Simulation summary

We ran DFT (r2SCAN) on Ni2In-type barium hydride and found that its atomic volume is 17.1 Å3/atom. Experimentally, BaH2 (Pnma) has a volume of 18.54 Å³/atom (diffraction).
When TlTh2Te6 (Immm, #71) is calculated with DFT (PBEsol), the atomic volume is 34.4 Å3/atom.
When Ir3PSe4 (Cc) is calculated with HSE06+D3, the atomic volume is 17.0 Å3/atom.
When ScNbO3 (Imm2, #44) is calculated with DFT (r2SCAN), the atomic volume is 11.8 Å3/atom.
We ran DFT (r2SCAN) on Ca2Si3 (P3m1) and found that its atomic volume is 23.8 Å3/atom.
We ran DFT (r2SCAN) on Mn7Al2 (P42/mnm, #136) and found that its atomic volume is 14.1 Å3/atom.
When RbCrTe2 (R3m, #160) is calculated with r2SCAN+rVV10, the atomic volume is 30.5 Å3/atom.
When MoMnP (Pnma, #62) is calculated with DFT (r2SCAN), the atomic volume is 12.7 Å3/atom.
We ran r2SCAN+rVV10 on CsAgP2 (C2/m) and found that its atomic volume is 28.1 Å3/atom.
We ran rev-vdW-DF2 on yttrium oxybromide (YOBr) (R-3m, #166) and found that its atomic volume is 20.9 Å3/atom.
We ran DFT (r2SCAN) on LiNiFe4O8 (R3m) and found that its atomic volume is 10.2 Å3/atom.
We ran r2SCANh on LuTaO4 (I41md) and found that its atomic volume is 12.7 Å3/atom. As measured, LuTaO4 (P2/c) has a volume of 11.92 Å³/atom (diffraction).
When CsCuZrSe3 (Cmcm) is calculated with DFT (PBE), the atomic volume is 27.5 Å3/atom. Measurements on it find a volume of 26.32 Å³/atom (153 K, diffraction).
We ran DFT (r2SCAN) on CaAu2Ga2 (I4/mmm, #139) and found that its atomic volume is 20.4 Å3/atom.
We ran DFT (r2SCAN) on BaNi2SiP3 (P42/mmc, #131) and found that its atomic volume is 18.0 Å3/atom.
We ran r2SCAN+rVV10 on Ba3Gd2O5Br2 (I4/mmm) and found that its atomic volume is 21.4 Å3/atom.
We ran DFT (r2SCAN) on La3LuGe3 (R3c, #161) and found that its atomic volume is 27.8 Å3/atom.
When NaLiSiH6 (P-31c, #163) is calculated with DFT (r2SCAN), the atomic volume is 9.7 Å3/atom.
When lithium orthothiostannate (Li4SnS4) (I41, #80) is calculated with DFT (r2SCAN), the atomic volume is 22.2 Å3/atom.
When Ni3Al2Si5 (I4/mmm, #139) (no spin) is calculated with DFT (r2SCAN), the atomic volume is 13.2 Å3/atom.
When CoNiBe3 (P4/mmm, #123) is calculated with DFT (r2SCAN), the atomic volume is 8.4 Å3/atom.
When α-dysprosium(III) sulfide is calculated with DFT (PBE), the atomic volume is 21.6 Å3/atom. Experiment gives Dy2S3 (Pnma) a volume of 21.38 Å³/atom (diffraction).
When AgNiF3 (R-3c, #167) is calculated with r2SCAN+U, the atomic volume is 12.2 Å3/atom.
When defect chalcopyrite cadmium thiogallate is calculated with HSEsol, the atomic volume is 22.2 Å3/atom. Measurements on it find a volume of 22.37 Å³/atom (diffraction).